* In$_4$Ga$_2$P$_3$As$_3$ [P3m1, no. 156], pressurized to 2 GPa: r2SCAN50 calculated lowest direct band-gap energy E$_{dir}$ 3.189 eV
* NaLi$_2$BiCl$_6$ [R3, no. 146]: DD-RSH-CAM calculated lowest direct band-gap energy E$_{dir}$ 6.399 eV
* SrAg2SiSTe3 [Cm], on the lattice of BaAg2SiSTe3: r2SCAN+rVV10 calculated lowest direct band-gap energy E$_{dir}$ 0.881 eV
* Ba$_2$LuPO$_6$ [Fm-3m, no. 225], +0.8% biaxial strain parallel to (001): HISS+SOC calculated lowest direct band-gap energy E$_{dir}$ 7.067 eV, energy difference ΔE with respect to the unstrained lattice 1.673 meV per atom, mean in-plane stress (negative in compression) 2.669 GPa
* Ca2ZnO3 [Cc]: hybrid DFT (HSE06) calculated lowest direct band-gap energy E$_{dir}$ 4.287 eV
* IrSbP [P2$_1$/c, no. 14], -1.5% biaxial strain parallel to (001): mTASK calculated lowest direct band-gap energy E$_{dir}$ 1.308 eV
* Cd3HgZn2Te6 [Cm], +3% biaxial strain in the (100) plane: DFT (r2SCAN) calculated lowest direct band-gap energy E$_{dir}$ 0.771 eV
* ordered GaTe$_{0.75}$Se$_{0.25}$ [P3m1, no. 156], [0001]–[11-20] shear strain: +2.25%: DFT (LDA) (remark: doubtful: the gap is so narrow that the bands may be crossed or inverted) calculated lowest direct band-gap energy E$_{dir}$ 0.245 eV
* HgCdSe2 [Cm]: r2SCAN0 calculated lowest direct band-gap energy E$_{dir}$ 1.459 eV
* SrBaAgBi [F-43m, no. 216]: HSE12s calculated lowest direct band-gap energy E$_{dir}$ 0.604 eV
* Ge$_2$Sn$_4$Se$_5$Te [P3m1, no. 156], -1.5% biaxial strain parallel to (11-20): hybrid DFT (HSE06) calculated lowest direct band-gap energy E$_{dir}$ 0.405 eV
* Al$_5$P$_2$AsSb$_2$ [R3m, no. 160], -2% biaxial strain parallel to (0001): hybrid DFT (HSE06) calculated lowest direct band-gap energy E$_{dir}$ 1.238 eV, energy difference ΔE with respect to the unstrained lattice 9.765 meV per atom, mean in-plane stress (negative in compression) -3.279 GPa
* SrHfO$_3$ (strontium hafnate) [R3c, no. 161], same cell size and shape as SrTiO$_3$: PBEsol+SOC calculated lowest direct band-gap energy E$_{dir}$ 4.264 eV [measured: SrHfO3 (Pnma): band gap = 6.1 eV (film, spectroscopic ellipsometry)]
* ordered ZnSe$_{0.75}$Te$_{0.25}$ [Pmm2, no. 25], [100]–[001] shear strain: +3.6%: SOGGA11-X calculated lowest direct band-gap energy E$_{dir}$ 3.886 eV
* geikielite (MgTiO3) [R-3], -1.2% uniaxial strain along [1-100]: hybrid DFT (HSE06) calculated lowest direct band-gap energy E$_{dir}$ 5.371 eV, energy difference ΔE with respect to the unstrained lattice 1.272 meV per atom, σ$_{uniaxial}$ (tensile > 0) -3.346 GPa [measured: unstrained MgTiO3 (geikielite, R-3): band gap = 3.7 eV]
* Na$_2$MgSiSe$_4$ [I-42m, no. 121], same cell size and shape as Na$_2$CdSiSe$_4$: HSEsol calculated lowest direct band-gap energy E$_{dir}$ 3.180 eV
* Ca$_6$S$_5$Se [C2/m, no. 12], pressurized to 4 GPa: hybrid DFT (HSE06) calculated lowest direct band-gap energy E$_{dir}$ 3.877 eV
* CsKNa$_2$Se$_2$ [P4mm, no. 99], same cell size and shape as CsKNa$_2$S$_2$: hybrid DFT (HSE06) calculated lowest direct band-gap energy E$_{dir}$ 3.350 eV
* Sb4O2S2TeSe [Cm]: HSE06+D3(BJ) calculated lowest direct band-gap energy E$_{dir}$ 0.978 eV
* Nb2S5 [C2/c]: PBE0 calculated lowest direct band-gap energy E$_{dir}$ 1.613 eV
* Zn$_3$STe$_2$ [Imm2, no. 44]: MS2 calculated lowest direct band-gap energy E$_{dir}$ 1.319 eV
* Sr$_2$ZrO$_3$F$_2$ [P4/nmm, no. 129]: hybrid DFT (HSE06) calculated lowest direct band-gap energy E$_{dir}$ 5.667 eV
* Ga4AlN5 [R3m]: optB88-vdW calculated lowest direct band-gap energy E$_{dir}$ 2.054 eV [measured: Al0.2Ga0.8N (alloy, wurtzite, P63mc): band gap = 3.88 eV (film, 295 K, optical transmission)]
* InGaAl2P4 [Amm2], +1% biaxial strain in the (001) plane, other dimensions held: HSEsol calculated lowest direct band-gap energy E$_{dir}$ 2.067 eV
* GeS$_2$ (germanium disulfide) [Fdd2, no. 43]: HSE12s calculated lowest direct band-gap energy E$_{dir}$ 3.743 eV
* CdAl$_4$P$_4$Te [R3m, no. 160], [11-20] axis strained uniaxially by +2%: hybrid DFT (HSE06) calculated lowest direct band-gap energy E$_{dir}$ 1.507 eV
* AgAlS$_2$ (silver aluminum sulfide) [P3m1, no. 156], +1.5% biaxial strain parallel to (11-20): hybrid DFT (HSE06) calculated lowest direct band-gap energy E$_{dir}$ 2.934 eV [measured: unstrained AgAlS2 (chalcopyrite, I-42d): band gap = 3.13 eV]
* Cd$_3$Zn$_4$O$_7$ [R3m, no. 160]: DFT (r2SCAN) calculated lowest direct band-gap energy E$_{dir}$ 0.236 eV
* Cd5S4Se [R3m], at 6 GPa: DFT (r2SCAN) calculated lowest direct band-gap energy E$_{dir}$ 1.357 eV
* Ag$_2$HgSiS$_2$Se$_2$ [C2, no. 5]: SCAN calculated lowest direct band-gap energy E$_{dir}$ 0.716 eV
* RbScS$_2$ [R-3m, no. 166], same cell size and shape as RbYS$_2$: hybrid DFT (HSE06) calculated lowest direct band-gap energy E$_{dir}$ 3.569 eV
* monoclinic zirconium molybdate [C2/c, no. 15], [100] axis strained uniaxially by +2%: DFT (r2SCAN) calculated lowest direct band-gap energy E$_{dir}$ 3.392 eV